When the Nb_Ta defect in rhombohedral Hf2TaWC3 [R3m] (1 in every 4 substituted) is calculated with RPBE (remark: doubtful: it includes the strain energy of another functional's geometry), the ΔE_sub is 0.18 eV. When the Cr_Mo defect in trigonal MoVS2Se2 [P3m1] (1 in every 4 substituted) is calculated with PBE+D3(BJ), the a is 3.204 Å, the unit-cell parameter c is 12.08 Å, the average distance from the impurity site to the 6 nearest atoms is 2.385 Å and the lattice volume change on a per-atom basis is -1.163 %. When hexagonal MgMn6SnGe5 [P-6m2] is calculated with LDA (remark: doubtful: it includes the strain energy of another functional's geometry), the ΔH_mix relative to MgMn6Sn6 (P6/mmm) and MgMn6Ge6 (P6/mmm) is 16.94 meV atom⁻¹. When the (11-20) surface of TaAl [R-3m] (4.4 Å film) is calculated with GGA-PBE, the work function is 3.86 eV. We ran GGA-PBEsol on the (110) face of B2 ScRu (t_film = 11.2 Å) and found that its surface energy σ is 2.02 J m⁻². We ran PET-OMat-S+D3(BJ) (machine-learned potential) on tetragonal LaVO4 and found that its volume is 15.3 Å³/atom. When LaVO4 (P21/c) is measured, the volume is 13.91 Å³/atom (diffraction). We ran SevenNet-l3i5 (machine-learned potential) on cubic CsKSiF6 [F-43m] and found that its isotropic shear modulus μ (Hill approximation) is 4.89 GPa, its Young's modulus (Voigt–Reuss–Hill average) is 13.26 GPa, its maximum phonon frequency at Γ (simulation cell) is 696.0 cm⁻¹, its ΔH_mix relative to Cs2SiF6 (Fm-3m) and K2SiF6 (Fm-3m) is 16.67 meV atom⁻¹, its ν (Hill average) is 0.357 and its speed of sound (longitudinal, polycrystalline) is 2.645 km s⁻¹. We ran PBE+D3(BJ) on the Sb_S defect in a sheet of B6C3SeS2 (1 in every 6 substituted) (remark: doubtful) and found that its work function is 4.03 eV. When the neutral V_Zr defect in monoclinic HfZr2SnS8 [C2/m] (24-site supercell) is calculated with GGA-PBE, the mean radial displacement of the defect's first coordination shell (positive outward) is -0.186 Å and the largest displacement of a host atom is 0.864 Å. We ran PBE+U on the (100) surface of rutile VO2 [P42/mnm] (11.5 Å film) and found that its work function is 5.97 eV. In experiments on VO2 (P21/c), the work function is 4.81 eV. When the (11-20) surface of Na2ClBr [R-3m] (11.9 Å film) is calculated with PBE+D4, the calculated minimum direct band gap is 4.057 eV. When a sheet of hexagonal BN [P-6m2] (2 monolayers) is calculated with rev-vdW-DF2, the ⟨d_NN⟩ is 1.450 Å, the geometric thickness (center to center of the outermost atoms) is 3.300 Å and the mean interlayer distance is 3.299 Å. When monoclinic ZnSnO3 [C2/m] is calculated with LDA, the lowest zone-center optical phonon frequency (negative if imaginary) is 73.10 cm⁻¹. We ran PET-OMat-S (machine-learned potential) on the (001) face of monoclinic BaNi2As2 [C2/m] (t_film = 7.8 Å) and found that its surface energy σ is 0.48 J m⁻². We ran GGA-PBE on the (010) face of monoclinic TlAlPAs [Pm] (t_film = 10.4 Å) and found that its ionization potential is 5.17 eV. When monoclinic InGa5P3As3 [Cm] is calculated with PET-OMAD-S (machine-learned potential), the compression modulus is 68 GPa. When the Au_Mg defect (site 3 of 7) in trigonal CdMg7S6Te2 [P3m1] (doped with 14.3% gold) is calculated with GGA-PBEsol, the a is 4.105 Å, the unit-cell parameter c is 27.25 Å, the average distance from the impurity site to the 4 nearest atoms is 2.611 Å and the lattice volume change on a per-atom basis is -1.356 %. We ran r²SCAN on a sheet of Ge3Si3P4As2 (remark: doubtful) and found that its ionization potential is 5.75 eV. We ran LDA on a sheet of rhombohedral NbSTe [R3m] (2 monolayers) and found that its electronic DOS in a window of about ±0.2 eV centered on the Fermi energy is 0.868 states/eV per atom. When the (0001) face of hexagonal Nb3Te4 [P6_3/m] (t_film = 9.0 Å) is calculated with PW91, the electronic DOS in a window of about ±0.2 eV centered on the Fermi energy is 0.945 states/eV per atom. When a sheet of In2Ga2Te3Se is calculated with r²SCAN, the ΔH_f is -0.48 eV/atom. When a sheet of orthorhombic Sb2Se3 [Pnma] (1-layer-thick film) is calculated with HSE06@PBE, the calculated energy band gap is 1.36 eV. When bulk Sb2Se3 (Pnma) is measured, the band gap is 1.2 eV (300 K). We ran PBE+D3(BJ) on Sn2S2SeTe [P3m1] and found that its a is 3.803 Å and its unit-cell parameter c is 11.99 Å. We ran LDA on the (110) face of tetragonal MnAu4 [I4/m] (t_film = 9.1 Å) and found that its net magnetic moment μ is 0.84 μB/atom.